First-principles data

crystal & space group & system & functional & result & expt. \\
\hline
WZ gallium arsenide & - & - & DFT-PBEsol & a-axis length 3.990 angstrom; c-axis lattice parameter 6.575 angstrom; mass density 5.300 g cm⁻³; nearest-neighbor distance averaged over all atoms 2.448 angstrom & a = 3.989, c = 6.564 Å (powder); GaAs (zincblende, F-43m): density 5.32 g/cm³ (300 K) \\
AsBiGa$_2$ & P-4m2 & -2.25% equibiaxial strain in (110) & DFT-PBE & computed band gap 0.00 eV & - \\
Al$_3$AsPSb & P3m1 & - & DFT-PBEsol & V/N 24.0 Å3/atom & - \\
rock-salt NaBr & Fm-3m & - & RPBE & computed minimum vertical band gap 4.236 eV & band gap 7.5 eV (NaCl structure) \\
BeHg$_2$SeTe$_2$ & I-4m2 & - & DFT-HSE06 & computed band gap 0.62 eV & - \\
titanium orthosilicate (TiSiO$_4$) & F-43m & - & DFT-PBE & bulk modulus B 112 GPa & - \\
Sn7GeO8 & Cm & - & rSCAN & conduction-band effective mass 0.34 m₀ & - \\
BaO$_6$PbZr$_2$ & P4/mmm & -1% equibiaxial strain in (001) & LAK & conduction-band effective mass 0.83 m₀ & - \\